Calculated properties

crystal; space group; case; method; remark; result; expt.
WSSe; P6̄m2; -; HSE06@PBE; -; "theoretical largest E_g near the Fermi energy 1.171 eV; theoretical HOMO-LUMO energy gap ΔE_HL 1.171 eV"; WSSe (P3m1): optical gap = 1.89 eV (film, 1 layer, 4 K, reflectance contrast and photoluminescence)
MnHfO3; R3c; Sb substituting for Mn, 1 in 8; DFT (PBE); doubtful: the moment doesn't fit the electron count, so bands are partly filled on this k-mesh; "theoretical largest E_g near the Fermi energy 2.001 eV; theoretical HOMO-LUMO energy gap ΔE_HL 0.000 eV"; -
alpha-Si₃N₄; P31c; -; PBE+D3(BJ); -; "theoretical largest E_g near the Fermi energy 4.796 eV; theoretical HOMO-LUMO energy gap ΔE_HL 4.796 eV"; optical gap = 5.6 eV (powder, diffuse reflectance edge)
BaSeS; Cc; As at the S position (AsS), sublattice concentration 1/8; PBE0@PBE; -; "theoretical largest E_g near the Fermi energy 1.656 eV; theoretical HOMO-LUMO energy gap ΔE_HL 1.656 eV; total magnetization of the cell 1 μ_B; maximum local spin moment 0.200 μ_B"; -
NaCu7O4; C2/m; neutral O vacancy (3-fold site), 24-atom cell; DFT (PBEsol); -; "theoretical largest E_g near the Fermi energy 0.878 eV; theoretical HOMO-LUMO energy gap ΔE_HL 0.878 eV"; -
GaF₃; R3̄c; -; HSE06@PBE; -; "theoretical largest E_g near the Fermi energy 6.670 eV; theoretical HOMO-LUMO energy gap ΔE_HL 6.670 eV"; band gap = 9.8 eV
Al5PAs4; R3m; -; DFT (PBEsol); -; "theoretical largest E_g near the Fermi energy 1.319 eV; theoretical HOMO-LUMO energy gap ΔE_HL 1.319 eV"; -
CdZn2O3; P3m1; -; HSE06+D3(BJ); -; "theoretical largest E_g near the Fermi energy 1.519 eV; theoretical HOMO-LUMO energy gap ΔE_HL 1.519 eV"; -